LDA gives TaHf₅N₆ in Amm2 a density of electronic states g(E) within roughly 0.4 eV on either side of the Fermi level of 0.281 states/eV per atom.
GFN1-xTB (tight binding) predicts that HfTi5C2N2 in C2 has a volume per atom of 11.7 Å3/atom.
PBEsol predicts that Pt₂SrPbO₆ in P6̄m2 (remark: without LO-TO splitting) has a top zone-centre optical mode of 619 cm⁻¹.
PBE predicts that 6R-calcium digermanide has a heat of formation of -0.48 eV/atom.
In the lab, unstrained Bi2Te3 (R-3m) shows a volume of 33.95 Å³/atom (diffraction). GFN1-xTB (tight binding) gives bismuth telluride in R3̄m (biaxially strained by -0.75% in the (0001) plane) a volume per atom of 30.1 Å3/atom.
PBE predicts that gadolinium aluminate in R3̄c (uniaxial strain ∥ [11̄00]: +1%) (remark: doubtful: the cells may differ in a second way, such as a distortion that only some of them made, so their differences needn't come from the stated change) has a hole effective mass (harmonic mean over directions) of 1.849 m_e, a total energy per atom referenced to zero strain of 0.493 meV per atom and a uniaxial normal stress (compression negative) of 3.051 GPa.
GW (G₀W₀@PBE) gives sodium yttrium fluoride in R3̄m a theoretical energy gap of 10.16 eV.
PBEsol gives MoZrN₂ in P3̄m1 an a-axis lattice constant of 2.936 angstrom, a cell length c of 5.808 angstrom, a volumetric mass density of 8.244 g/cc and a nearest-neighbor distance averaged over all atoms of 2.206 angstrom.
PET-OMAD-S (machine-learned potential) gives TiGe in P6₃/mmc (initial symmetry P63/mmc) a heat of formation of -0.12 eV/atom.
r²SCAN predicts that Zr₃Si₃N₈ in C2 (at p = 4 GPa) has a maximum first-shell N–neighbour separation r_max of 1.839 angstrom and a ΔV/V_0 of -2.146 %.
r²SCAN predicts that Al₃As₂Sb in I4̄m2 (biaxially strained by +1% in the (001) plane) has a total energy per atom referenced to zero strain of 1.631 meV per atom and an avg. in-plane stress (+ = tension) of 1.036 GPa.
PBE predicts that ordered Ta₀.₅Nb₀.₅N in P3m1 has a heat of formation of -0.93 eV/atom.
r²SCAN gives Al₂Sc₂YSb₅ in R3m a density of electronic states g(E) within roughly 0.2 eV on either side of the Fermi level of 0.316 states/eV per atom.
In the lab, SnO (P4/nmm) shows a band gap of 0.7 eV. r²SCAN+rVV10 gives alpha-tin monoxide a theoretical energy gap of 0.23 eV.
Experiment gives Mg2TiO4 (Fd-3m) at ambient pressure a density of 3.52 g/cm³ (single crystal, synthetic octahedral crystals, specific gravity). Experiment gives Mg2TiO4 (spinel, Fd-3m) at ambient pressure a = 8.441 Å (polycrystal, slowly cooled). PBEsol gives normal spinel magnesium orthotitanate (at p = 10 GPa) an a-axis lattice constant of 8.226 angstrom, a volumetric mass density of 3.830 g/cc, a nearest-neighbor distance averaged over all atoms of 1.879 angstrom, a minimum first-shell coordination distance d_min of O of 1.816 angstrom, a maximum first-shell O–neighbour separation r_max of 1.816 angstrom and a ΔV/V_0 of -5.405 %.
GFN1-xTB (tight binding) gives boron nitride in P6̄m2 (+1% axial strain along [112̄0] at fixed cross-section) a lowest zone-centre optic mode frequency (negative when imaginary) of 11.59 cm⁻¹.